{"compound": "Au1 Lu1 O2", "space_group": "R3̄m, No. 166", "method": "HSE06", "calculated band gap [eV]": 3.54}
{"compound": "cryolite-type sodium hexafluoroindate", "method": "r2SCAN", "calculated band gap [eV]": 6.21}
{"compound": "Cu2BeSnS4", "space_group": "I-42m", "method": "HSE06", "calculated band gap [eV]": 1.17}
{"compound": "HP-clinoenstatite magnesium metasilicate", "method": "r2SCAN", "calculated band gap [eV]": 5.57, "experimental value": "MgSiO3 (enstatite, Pbca): band gap 8.8 eV (300 K, normal-incidence specular reflectance)"}
{"compound": "lead monoselenide", "space_group": "Cmcm, No. 63", "method": "HSE06", "calculated band gap [eV]": 1.23, "experimental value": "PbSe (cubic, Fm-3m): band gap 0.28 eV (298 K)"}
{"compound": "Ag3 P7 Sn1", "space_group": "P2₁/m, No. 11", "method": "HSE06", "calculated band gap [eV]": 1.09}
{"compound": "La6 Mo1 O12", "space_group": "R3̄, No. 148", "method": "DD-r2SCANH with spin-orbit coupling", "calculated band gap [eV]": 4.35}
{"compound": "gadolinium molybdate", "space_group": "P4̄2₁m, No. 113", "method": "HSE06", "calculated band gap [eV]": 5.09}
{"compound": "MoAl4", "space_group": "Cmmm", "method": "r2SCAN", "calculated band gap [eV]": 0.00}
{"compound": "Fe1 Mo1 O7 V1", "space_group": "P1̄, No. 2", "method": "r2SCANh", "calculated band gap [eV]": 3.28}
{"compound": "Ti2GeSi3", "space_group": "C2221", "method": "r2SCAN", "calculated band gap [eV]": 0.00}
{"compound": "Cu2 Se3 Si1 Te1 Zn1", "space_group": "Cm, No. 8", "method": "HSE06", "calculated band gap [eV]": 1.37}
{"compound": "GaAl3N4", "space_group": "Cm", "method": "DD-r2SCANH with spin-orbit coupling", "calculated band gap [eV]": 5.78, "experimental value": "Al0.75Ga0.25N (alloy, wurtzite, P63mc): band gap 5.25 eV (film, 300 K, deep-UV photoluminescence)"}
{"compound": "cadmium tin diphosphide chalcopyrite", "method": "HSE06+D3", "calculated band gap [eV]": 1.38, "experimental value": "band gap 1.17 eV"}
{"compound": "Ag2 Nb1 Pd5", "space_group": "I4/mmm, No. 139", "method": "r2SCAN", "calculated band gap [eV]": 0.00}
{"compound": "Bi4 S1 Te5", "space_group": "Cm, No. 8", "method": "HSE06", "remark": "without spin-orbit coupling", "calculated band gap [eV]": 0.71}